According to HSE06 hybrid DFT, the (10-1) surface of Sr6Bi2AsP [P21/c] (ending in 2 Sr over Sr, from the bulk band edges) has an ionization potential of 3.26 eV.
According to HSE06 hybrid DFT, a Sr$_{2}$Zn$_{2}$Sb$_{2}$O(11$\bar{2}$0) slab [P6$_{3}$/mmc, No. 194] (terminated by Sr$_{2}$Zn$_{2}$Sb$_{2}$O over Sr$_{2}$Zn$_{2}$Sb$_{2}$O, from the bulk band edges) has an ionization potential of 3.88 eV.
At the r2SCAN meta-GGA level, a Ho$_{2}$O$_{2}$S(0001) slab [P$\bar{3}$m1, No. 164] (terminated by O over Ho, from the bulk band edges) (remark: 4f levels left out) shows an ionization potential of 5.57 eV.
At the r2SCAN meta-GGA level, the (311) surface of rock-salt AgCl [Fm-3m] (ending in half a plane of Cl over Ag, from the bulk band edges) shows an ionization potential of 5.99 eV. In experiments on AgCl (Fm-3m), the ionisation energy is 6 eV (photoemission threshold).
At the r²SCAN+rVV10 level, the (001) surface of GeTe2 [I-42d] (ending in Ge over 2 Te, from the bulk band edges) shows an ionization potential of 5.27 eV.
According to HSE06 hybrid DFT, a chalcopyrite AgAlTe$_{2}$(102) slab (terminated by Te over Ag$_{2}$Al$_{2}$Te$_{2}$, from the bulk band edges) has an ionization potential of 5.67 eV.
According to r²SCAN+rVV10, a C$_{6}$H$_{6}$CdN$_{8}$O$_{4}$(001) slab [C2/c, No. 15] (terminated by O (out of CO$_{2}$N$_{2}$) over CON$_{2}$ (out of CO$_{2}$N$_{2}$), H, CNH, NH, CdC$_{2}$, NH, CNH, H and CO$_{2}$N$_{2}$, from the bulk band edges) has an ionization potential of 7.77 eV.
According to r²SCAN+U, a Cs$_{2}$CrH$_{4}$F$_{10}$(011) slab [P2$_{1}$/c, No. 14] (terminated by HF (out of HF$_{2}$) over F (out of HF$_{2}$) and CsH$_{2}$F, from the bulk band edges) has an ionization potential of 7.90 eV.
At the r²SCAN+rVV10 level, a KErTe$_{2}$(0001) slab [R$\bar{3}$m, No. 166] (terminated by a half-occupied layer of K over Te, from the bulk band edges) (remark: 4f levels left out) shows an ionization potential of 1.87 eV.
At the r2SCAN meta-GGA level, an AgCoS$_{2}$(10$\bar{1}$4) slab [R$\bar{3}$m, No. 166] (terminated by S over AgCo, from the bulk band edges) shows an ionization potential of 5.17 eV.
According to HSE06 hybrid DFT, a Sr$_{2}$Mn$_{2}$O$_{5}$(100) slab [Pbam, No. 55] (terminated by O (out of SrO) over Mn, Sr (out of SrO) and O, from the bulk band edges) has an ionization potential of 4.84 eV.
According to HSE06 hybrid DFT, an IrGa$_{3}$(001) slab [P4$_{2}$/mnm, No. 136] (terminated by a half-occupied layer of Ga over IrGa, from the bulk band edges) has an ionization potential of 3.94 eV.
At the r2SCAN meta-GGA level, a Cu$_{2}$Al$_{2}$Se$_{3}$S(110) slab [C2, No. 5] (terminated by Cu over Se, from the bulk band edges) shows an ionization potential of 5.23 eV.
At the HSE06 hybrid DFT level, a Cd$_{2}$TeSe(100) slab [P$\bar{4}$m2, No. 115] (terminated by CdTe over CdSe, from the bulk band edges) shows an ionization potential of 5.93 eV.
According to HSE06 hybrid DFT, a CaGeO$_{3}$ wollastonite(010) slab [P$\bar{1}$, No. 2] (terminated by Ge over CaO, from the bulk band edges) has an ionization potential of 6.93 eV.
According to r2SCAN meta-GGA, a ZrCuSiAs-type LaZnAsO(100) slab (terminated by LaZnAsO over LaZnAsO, from the bulk band edges) has an ionization potential of 3.76 eV.
At the r2SCAN meta-GGA level, the (001) surface of BaZnOS [Cmcm] (ending in half a plane of BaZnS over O, from the bulk band edges) shows an ionization potential of 4.19 eV.
According to r2SCAN meta-GGA, a Cu$_{3}$VTe$_{3}$S(11$\bar{2}$0) slab [R3m, No. 160] (terminated by CuTe over CuVTeS, from the bulk band edges) has an ionization potential of 4.32 eV.
At the HSE06 hybrid DFT level, the (112) surface of NiSeO4 [Cmcm] (ending in O over O, from the bulk band edges) shows an ionization potential of 9.25 eV.
According to r²SCAN+U, a Ba$_{3}$Cr$_{2}$O$_{8}$(001) slab [C2, No. 5] (terminated by Ba over 3 O, from the bulk band edges) has an ionization potential of 2.39 eV.
According to HSE06 hybrid DFT, the (210) surface of cubic SrSnO3 [Pm-3m] (ending in half a plane of SrO over SnO2, from the bulk band edges) has an ionization potential of 5.79 eV. In the lab, SrSnO3 (Pnma) shows an ionisation energy of 7.923 eV (film, 11 nm, in situ UPS).
At the r2SCAN meta-GGA level, a GaAlS$_{3}$(010) slab [Cc, No. 9] (terminated by GaS (out of GaAlS$_{3}$) over AlS$_{2}$ (out of GaAlS$_{3}$) and GaAlS$_{3}$, from the bulk band edges) shows an ionization potential of 6.18 eV.
According to HSE06 hybrid DFT, a Mg$_{3}$CdO$_{4}$(010) slab [Pmn2$_{1}$, No. 31] (terminated by MgCdO over O, from the bulk band edges) has an ionization potential of 6.70 eV.
According to HSE06 hybrid DFT, a K$_{2}$CdPb(100) slab [Cmcm, No. 63] (terminated by K over CdPb, from the bulk band edges) has an ionization potential of 2.10 eV.